## greenockite (cadmium(II) sulfide), (0001) plane strained biaxially by +1.5%
hybrid DFT (HSE06) results
computed energy gap: 2.09 eV
measured: unstrained CdS (P63mc): band gap = 2.5 eV (298 K)

## C14 Laves phase NbFe2 in P63/mmc, +2% biaxial strain in the (0001) plane
DFT (PBEsol) results
computed energy gap: 0.00 eV

## Bi₂CaMg₂ in P3̄m1, under uniaxial strain of -0.5% in the [11̄00] direction
GW (G0W0 from PBEsol) results
computed energy gap: 1.06 eV

## YTaAg3Ga3 in P-4m2, +0.5% biaxial strain in the (110) plane
DFT (PBE) results
computed energy gap: 0.00 eV

## strontium plumbate in Cmcm
RPBE+D3 results
computed energy gap: 0.85 eV
measured: SrPbO3 (Pnma): band gap = 1.76 eV (optical)

## CaO₂Sn in P4mm
HSE06@PBE results
computed energy gap: 2.26 eV

## silicon diselenide in Ibam, pressurized to 8 GPa
HSE06@PBE results
computed energy gap: 1.01 eV
measured: SiSe2 (phase not stated) at ambient pressure: band gap = 2.4 eV

## zirconium orthosilicate in F4̄3m
HSE06@PBE results
computed energy gap: 6.45 eV
measured: ZrSiO4 (phase not stated): band gap = 6.5 eV (approximate)

## F₂HLi in R3̄m
DFT (PBE) results
computed energy gap: 8.08 eV

## HfO₈Zr₃ in C2/c
HSE06@PBE results
computed energy gap: 6.17 eV

## BaN₈Si₆ in Imm2, strained +3.6% in shear between [001] and [010]
HSE06@PBE results
computed energy gap: 4.58 eV

## CdHg₃Mg₂O₆ in P3m1
DFT (r2SCAN) results
computed energy gap: 0.00 eV